Computed values

Crystal	Space group	System	Functional	Remark	Theoretical E_gap [eV]	expt.
Ti2SSe2Te	P3m1	-	PBEsol+DMFT	-	0.00	-
hafnium germanate	I-4m2	-	DFT-HSE06	-	4.74	-
SiC	Cmmm	at 8 GPa	HSE06+D3(BJ)	-	0.00	SiC (8H, P63mc) at ambient pressure: band gap = 2.86 eV (indirect, exciton gap)
Rh2CuGe	Fm-3m	-	DFT-PBEsol	-	0.00	-
NaAgAl2S4	I-4	-	DFT-HSE06	-	3.57	-
Sr3AsBi	Pmmn	-	r²SCANh+SOC	-	1.19	-
SnSi7	P-4m2	-	HSE12s	-	0.79	-
TiVZn4	F-43m	-	DFT-PBEsol	not the ground state	0.00	-
FeIr7	Fm-3m	under 10 GPa pressure	HISS	not the ground state	0.00	-
B4Al3NP6	R3m	-	DFT-r2SCAN	-	0.15	-
Nb2VAu	P4/mmm	-	DFT-HSE06	-	0.00	-
In	I4/mmm	+1.6% uniaxial strain along [110], other dimensions held	DFT-PBEsol	-	0.00	unstrained In (I4/mmm): band gap = 0 eV (a metal, no gap)
NbVN2	P3m1	-	HISS+SOC	-	0.00	-
TiMo2VSi4	Pmm2	-	DFT-PBEsol	-	0.00	-
Nb2Ta	C2/m	-	DFT-HSE06	-	0.00	-
HgSnS	P21/m	-	r²SCANh+SOC	-	0.00	-